Calculated properties

With r2SCAN meta-GGA, we obtain for Heusler ZrCo2Al a DOS within ~0.4 eV of E_F of 0.419 states/eV per atom, a spin polarization ratio near the Fermi energy of 58.61 % and a largest single-site spin moment (m_max) of 0.801 Bohr magnetons.
With DFT (PBEsol), we obtain for tetragonal La2Pt4Al3Si (P-4m2) a DOS within ~0.2 eV of E_F of 0.585 states/eV per atom.
Calculations on hexagonal AuCoO2 (P63/mmc) (-1.5% [0001] uniaxial strain) with MS-PBEl yield a total energy per atom referenced to zero strain of 2.853 meV atom⁻¹ and a uniaxial tensile stress (negative in compression) of -5.440 GPa.
Calculations on rhombohedral CdZnTe2 (R3m) ((0001) in-plane biaxial strain of -2%) with DFT (PBEsol) yield a volume of 30.0 Å3/atom.
With DFT (PBEsol), we obtain for monoclinic CsRb3Cu2Sn2 (Pm) ((010) in-plane biaxial strain of +1%) a longest Sn bond length in the first coordination shell of 2.498 Å and an out-of-plane strain normal to (010) of -0.501 %.
With SOGGA, we obtain for cubic HfFeRhIn (F-43m) a DOS within ~0.4 eV of E_F of 0.473 states/eV per atom.
With r2SCAN meta-GGA, we obtain for tetragonal MnN (I4/mmm) a shear sound speed (polycrystalline) of 4.566 km s⁻¹ and an elastic-constant Debye temperature T_D of 718.5 K.
With HSE06+D3(BJ), we obtain for hexagonal Ga4Se3S (P63mc) (-1.2% [1-100] uniaxial strain) a calculated smallest direct gap of 2.104 eV.
With Stillinger-Weber (force field), we obtain for rhombohedral Hg2SSe (R3m) (50% unlike-species pairs, R3m ordering) a volume of 26.6 Å3/atom.
Calculations on hexagonal TaW4ZrN6 (P-6m2) with r2SCAN meta-GGA yield a calculated density of 14.17 g/cm³, an average distance from each atom to its closest neighbor of 2.192 Å, a lattice constant a of 2.913 Å, a unit-cell edge length c of 17.40 Å and an average distance from the Zr site to its 6 nearest neighbors of 2.368 Å.
With r2SCANh, we obtain for trigonal Mg3Al3Si2TaO14 (P321) a calculated E_gap of 5.82 eV.
Calculations on monoclinic PbTiAs2O8 (C2/m) ((010) in-plane biaxial strain of +4.5%) with MGGAC (remark: doubtful) yield a hole conductivity effective mass (directional harmonic mean) of 2.307 m₀.
With Stillinger-Weber (force field), we obtain for orthorhombic Hg3CdS4 (Amm2) a Voigt–Reuss–Hill shear modulus of 28.12 GPa, a Young's modulus (Voigt–Reuss–Hill average) of 73.96 GPa, a ν_H of 0.315, a speed of sound (longitudinal, polycrystalline) of 3.862 km s⁻¹, a shear sound speed (polycrystalline) of 2.007 km s⁻¹ and an elastic-constant Debye temperature T_D of 228.6 K.
With PBEsol+SOC, we obtain for tetragonal NpNi2Ge2 (I4/mmm) a magnetic moment per atom of 0.00 μB/atom.
Experimentally, C36H32O4 (P-1) has a = 8.496, b = 9.22, c = 10.151 Å (single crystal, 293 K, single-crystal X-ray diffraction, on the paper's own axes). Calculations on triclinic C36H32O4 (P-1) (external pressure of 2 GPa) with rVV10 yield a lattice constant a of 7.972 Å, a cell parameter along the b axis of 8.660 Å, a unit-cell edge length c of 9.772 Å, a calculated density of 1.484 g/cm³, an average distance from each atom to its closest neighbor of 1.152 Å and a shortest H–neighbor distance in the first coordination shell of 1.085 Å.
With PET-OMat-S (machine-learned potential), we obtain for tetragonal WPt6Ga (P4/mmm) a stiffness matrix element C44 of 71.49 GPa, a ν_H of 0.357, a speed of sound (longitudinal, polycrystalline) of 4.099 km s⁻¹, a shear sound speed (polycrystalline) of 1.935 km s⁻¹ and an elastic-constant Debye temperature T_D of 259.7 K.
With BEEF-vdW, we obtain for orthorhombic SrCaSe4 (Cmmm) (remark: doubtful: it includes the strain energy of another functional's geometry) a configurational energy (C2/m ordering taken as zero) of -2.745 meV atom⁻¹.
With WC, we obtain for tetragonal Ti2Fe3Al (P4/mmm) (+2% [001] uniaxial strain) a DOS within ~0.2 eV of E_F of 0.963 states/eV per atom, a total energy per atom referenced to zero strain of 3.971 meV atom⁻¹ and a uniaxial tensile stress (negative in compression) of 5.693 GPa.
With optB88-vdW, we obtain for orthorhombic Ba2ZnS3 (Pnma) ((001) in-plane biaxial strain of +0.8%) a CBM effective mass of 0.57 m₀.
Calculations on trigonal Lu6O6SeS2 (P-31m) with LAK (remark: doubtful: it includes the strain energy of another functional's geometry) yield an E_form of -3.42 eV per atom.
With HSE06@PBE, we obtain for a nanosheet of CdCl2 a calculated smallest direct gap of 5.289 eV.
Calculations on Ge2SSe (Pmn21) (+1.6% biaxial strain in the (010) plane, other dimensions held) with DFT-LDA (remark: doubtful: it relaxed to a cell whose proportions differ from the given one's by over 8%) yield a hole conductivity effective mass (directional harmonic mean) of 0.294 m₀, a total energy per atom referenced to zero strain of 3.339 meV atom⁻¹ and an average in-plane normal stress (+ tensile, − compressive) of 1.885 GPa.
With MACE-MPA-0+D3(BJ) (machine-learned potential), we obtain for Ca2LaRuO6 (P-1) (remark: doubtful) a lowest q = 0 optical phonon frequency ν_opt (minus sign if imaginary) of 79.10 cm-1.
Calculations on trigonal K2PtF6 (P-3m1) with rev-vdW-DF2 (remark: doubtful) yield a hole conductivity effective mass (directional harmonic mean) of 5.507 m₀.
Calculations on tetragonal BeZnGe2N4 (I-4) with DD-r2SCANH yield a calculated E_gap of 4.32 eV.
Calculations on tetragonal HfCdMg2 (P4/mmm) (at the lattice parameters of TiCdMg2) with DFT (PBEsol) yield a stiffness matrix element C13 of 70.77 GPa, a stiffness matrix element C33 of 119.9 GPa, a stiffness matrix element C44 of 66.93 GPa and a ν_H of 0.342.
Calculations on Sc3CoAl3Ge2 (P-62m) with HSE06 hybrid DFT yield an E_form of -0.76 eV per atom.
Calculations on rhombohedral MoAsF6 (R-3) with r2SCAN meta-GGA yield a largest single-site spin moment (m_max) of 2.587 Bohr magnetons and a median energy of optical excitations of 8.458 eV.
With r2SCAN+SOC, we obtain for trigonal Au4Ga3Bi3 (P3m1) ((0001) in-plane biaxial strain of +1%) a DOS within ~0.2 eV of E_F of 0.387 states/eV per atom.
With AM05, we obtain for orthorhombic Ca4PbBi2O2 (Pmm2) (remark: without LO-TO splitting) a top zone-centre optical mode of 394 cm-1.
Calculations on cubic CrAg3Te4 (P-43m) (at the lattice parameters of CrAg3Se4) with HSE06 hybrid DFT yield a largest single-site spin moment (m_max) of 3.284 Bohr magnetons.
Calculations on orthorhombic Rb2K2Mg2SnSi (Amm2) with MACE-MPA-0 (machine-learned potential) yield an E_form of -0.02 eV per atom.